DFT (PBEsol) predicts that BaAg2S2 (space group P-3m1, #164) has a length of lattice vector a of 4.313 Å, a lattice parameter c of 7.142 Å, a density ρ of 6.021 g/cm^3 and a mean nearest-neighbour distance of 2.714 Å. When it is measured, a = 4.386, c = 7.194 Å (diffraction).
r2SCAN meta-GGA predicts that KAsCO (space group R3m, #160) has a length of lattice vector a of 4.928 Å, a lattice parameter c of 15.67 Å, a density ρ of 2.147 g/cm^3 and a mean nearest-neighbour distance of 1.753 Å.
DFT (PBEsol) predicts that LuF3 (space group P-3c1, #165) (+1.2% [0001] uniaxial strain) has a length of lattice vector a of 6.536 Å, a lattice parameter c of 6.837 Å, a density ρ of 9.139 g/cm^3, a mean nearest-neighbour distance of 2.219 Å, a d_min(Lu–first shell) of 2.184 Å and a longest center-to-vertex distance in the Lu coordination polyhedron of 2.384 Å. As measured, unstrained LuF3 (orthorhombic, Pnma) has a density of 8.3 g/cm³ (298 K).
DFT (PBE) predicts that SiGe2N4 (space group P21/m) has a length of lattice vector a of 7.944 Å, a unit-cell parameter b of 3.047 Å, a lattice parameter c of 7.975 Å, a density ρ of 4.537 g/cm^3, a mean nearest-neighbour distance of 1.789 Å and a ∠(a, c) of the conventional cell of 119.6 °.